Crystal & Space group & Case & Theory & Remark & Result & experimental value \\
\hline
Ba2PdPtGe6 & Amm2, no. 38 & - & optB86b-vdW+U+SOC & - & DOS within ~0.2 eV of EF 0.341 states/eV per atom & - \\
ZrSi2 & Cmcm & at 3 GPa & DFT-HSE06 & without LO-TO splitting & top zone-centre optical mode 463 cm^-1 & - \\
Hf6N2O & P-31m, no. 162 & at 5 GPa & AM05 & - & mean atomic volume 14.5 Å^3/atom & - \\
Ag2GeMoN4 & I-4, no. 82 & - & DFT-PBEsol & - & bulk modulus B 139 GPa & - \\
LiNbO3-type ZnSnO3 & R3c & - & DFT-PBEsol & - & mean atomic volume 11.3 Å^3/atom & - \\
ordered Ga0.75Al0.25N & R3m, no. 160 & +0.8% uniaxial strain along [11-20] & DFT-r2SCAN & - & lowest zone-center optical phonon frequency (negative if imaginary) 107.1 cm^-1 & - \\
HgBeZn2S4 & R3m, no. 160 & - & DFT-HSE06 & - & computed smallest direct gap 2.033 eV; harmonic mean of the directional hole effective masses 0.559 mₑ & - \\
Ti3W5 & Im-3m, no. 229 & - & EAM (force field) & - & modulus of rigidity (Hill average) 109.7 GPa; modulus of elasticity (Hill average) 284.1 GPa; c11 344.2 GPa; c12 174.9 GPa; c44 130.4 GPa; polycrystalline Poisson's ratio ν (Hill average) 0.295 & - \\
VGeAs & I4mm, no. 107 & on the lattice of NbGeAs & DFT-PBEsol & - & lowest zone-center optical phonon frequency (negative if imaginary) 124.3 cm^-1 & - \\
WAl & I4_1/amd, no. 141 & - & DFT-PBEsol & - & phonon-limited basal-plane resistivity at 300 K 23.84 μΩ·cm; phonon resistivity ρph parallel to c at T = 300 K 24.14 μΩ·cm; e-ph coupling constant 0.171; electronic MFP λe (T = 300 K) 14.32 nm & - \\
AlB2-type ZrB2 & P6/mmm & - & DFT-PBEsol & - & phonon-limited basal-plane resistivity at 300 K 4.495 μΩ·cm; phonon resistivity ρph parallel to c at T = 300 K 5.615 μΩ·cm; e-ph coupling constant 0.114; electronic MFP λe (T = 300 K) 50.49 nm & resistivity = 9.2 μΩ cm (hexagonal) \\
Sr2V2O7 (strontium pyrovanadate) & C2/m, no. 12 & - & vdW-DF-C09 & - & computed band gap Eg 3.22 eV & Sr2V2O7 (P-1): band gap = 2.97 eV (powder, UV-visible absorption edge) \\